First-principles data

At the DFT (r2SCAN) level, a (1 0 0)-oriented PdFeP surface in P4/nmm, #129 (7.2 Å thick layer) shows a net magnetic moment of 0.77 μB/atom.

At the hybrid DFT (HSE06) level, a (1 0 0)-oriented CuRbO2 surface in C2/c, #15 (12.7 Å thick layer) shows an ionization energy of 5.69 eV.

According to r2SCAN+SOC, Bi on the Al site in purple plague (Al2Au) (substituted fraction x = 1/32) (remark: doubtful) has a substitution energy of 2.05 eV.

According to HSEsol, a (1 1 0)-oriented Al2SrBa surface in Cmcm, #63 (8.8 Å thick layer) has a work function of 2.80 eV.

According to r2SCAN+D3(BJ), a nanosheet of Pt2IrS6 in C2/m, #12 (layer number N = 1) has a formation energy of -0.36 eV/atom.

At the DFT (r2SCAN) level, Al4CuPtCaSr in Pm, #6 shows a mean distance from Ca to its 15 nearest neighbours of 3.414 Å.

According to hybrid DFT (HSE06), GaZn2Co2 in P4/mbm, #127 has a calculated band gap of 0.00 eV.

At the DFT (r2SCAN) level, In_Sn in SnCuAg2 in Pmmn, #59 (12.5% In substitution) shows a density of states within about 0.4 eV of the Fermi level of 0.263 states/eV per atom.

According to GAM, NbTaC2 in P4/nmm, #129 has a density of states within about 0.4 eV of the Fermi level of 0.334 states/eV per atom.

According to SOGGA, Au_Sn^{×} in Sn2In4Au3 in P-3m1, #164 (36 atoms per supercell, pure elements as reference) (remark: doubtful: it includes the strain energy of another functional's geometry) has a formation energy of 0.45 eV.

According to DFT-PBEsol, a (001) film of ScPdIn2 (about 11 Å thick (on the ordered crystal's own axes), with Sn for the outermost In) has a density of states within about 0.2 eV of the Fermi level of 0.810 states/eV per atom.

At the PBEsol+D3(BJ) level, Au substituting for Cd in CdSiP2 in I-42d (1 in 10) (remark: doubtful: it includes the strain energy of another functional's geometry) shows a substitution energy of 0.78 eV.

According to DFT-PBEsol, V_Mn^{×} (8-fold site) in Mn3WTi2 in P4/mmm, #123 (24-atom supercell) has a density of states within about 0.4 eV of the Fermi level of 0.778 states/eV per atom, a net spin moment of the cell of 0.000 μB and a largest spin moment on one atom of 0.000 μB.

According to DFT (LDA), a (1 0 0)-oriented ZnCd4Te5 surface in I-4, #82 (5.1 Å thick layer) has a calculated smallest direct gap of 1.722 eV. As measured, bulk ZnCd4Te5 (alloy, F-43m) has a band gap of 1.57 eV (300 K, optical transmission cut-on).

At the rMS-RPBEl level, a (001)-oriented film of Ga2CoTi (thickness ≈ 9 Å, indices referred to the ordered cell, In substituted for the outermost Ga) shows a work function of 3.74 eV.

According to WC, a (0 1 0)-oriented Pt2BaAsSb surface in P21/m, #11 (4.6 Å thick layer) (remark: doubtful: it includes the strain energy of another functional's geometry) has a surface energy of 0.76 J/m2.